Calculated properties

Compound  Symmetry  experimental value  Theory  Remark  Result
A15 Ti<sub>3</sub>Ir  -  volume 15.71 Å³/atom (diffraction)  r2SCAN  -  average volume per atom 16 Å³ per atom
CrTi2O5  P-1  -  r2SCAN+U  not an altermagnet  current spin polarization P (maximized over direction) 0.00 %; maximum altermagnetic spin splitting 0.00 eV; average AM spin splitting 0.000 eV
hexagonal GaTi<sub>3</sub>N<sub>2</sub>  P6<sub>3</sub>/mmc  -  the RPA on formation and cohesion (on r2SCAN's orbitals)  from hcp Ti  RPA formation energy -1.40 eV per atom
cubic Cs<sub>2</sub>TlAgF<sub>6</sub>  Fm-3m  -  an optimally tuned hybrid (PBE-based, with a spin-orbit correction)  -  theoretical difference between the minimum direct gap and the fundamental gap with the optimally tuned hybrid functional 0.00 eV